| formula | space group | functional | remark | volume per atom [Å³/atom] | lab value |
|---|---|---|---|---|---|
| cubic ZnRhIrGe | F4̄3m | PET-OMat-S (machine-learned potential) | - | 14.1 | - |
| trigonal Ta₂Ti | P3̄m1 | EAM (force field) | - | 17.9 | - |
| tetragonal W₆Ta | I4/mmm | GFN1-xTB (tight binding) | - | 16.8 | - |
| orthorhombic SnS | Pnma | WC | - | 23.9 | volume = 24.54 Å³/atom (diffraction) |
| HfTa7C5 | R3m | MACE-MPA-0 (machine-learned potential) | - | 13.2 | - |
| cubic MgLi₇ | Im3̄m | PET-MAD-S 1.6 (machine-learned potential) | - | 21.1 | - |
| monoclinic ordered CdTe₀.₅S₀.₅ | Cm | DFT-PBEsol | - | 29.1 | - |
| chalcopyrite AlLiTe₂ | - | DFT-r2SCAN | - | 30.3 | - |
| cubic SrSi₂ | - | DFT-PBEsol | - | 22.9 | volume = 23.26 Å³/atom (diffraction) |
| trigonal Mg₂SrN₂ | P3̄m1 | PET-OMAD-S (machine-learned potential) | - | 14.2 | - |
| rhombohedral BiSbSe₂Te | R3m | PET-OMAD-S+D3(BJ) (machine-learned potential) | - | 27.2 | - |
| tetragonal ordered Al₀.₅Ga₀.₅Sb | P4̄m2 | PBE+D3(BJ) | - | 28.9 | - |
| tetragonal InAgSe₂ | - | MACE-MPA-0 (machine-learned potential) | - | 29.1 | volume = 27.00 Å³/atom (diffraction) |
| alpha-Mg3Bi2 | P-3m1 | MACE-MPA-0+D3(BJ) (machine-learned potential) | - | 27.5 | - |
| rhombohedral Pb₂Cd₃MgO₈ | R3̄m | MACE-MPA-0 (machine-learned potential) | - | 14.5 | - |
| YTi2S4I | P4/mmm | MACE-MPA-0 (machine-learned potential) | doubtful: it relaxed to a cell whose proportions differ from the given one's by over 8% | 27.2 | - |
| high cristobalite (SiO₂) | - | DFT-PBE | - | 17.3 | volume = 15.04 Å³/atom (diffraction) |
| monoclinic SnZn₂SiN₄ | Pc | PET-OMAD-S (machine-learned potential) | - | 11.8 | - |
| trigonal HfLi₂N₂ | P3̄m1 | PET-OMat-S (machine-learned potential) | - | 10.0 | - |
| monoclinic InAl₂Sc₄YN₈ | Pm | DFT-PBEsol | - | 11.1 | - |
| orthorhombic Ga₃PSb₂ | Imm2 | PET-OMat-S (machine-learned potential) | - | 26.6 | - |
| monoclinic YSc₄N₅ | C2/m | PET-MAD-S 1.6 (machine-learned potential) | - | 11.9 | - |
| orthorhombic ordered Hf₀.₂Zr₀.₈N | Immm | DFT-PBEsol | - | 11.7 | - |
| monoclinic Nb₂VTaO₁₀ | Pm | DFT-PBE | - | 16.9 | - |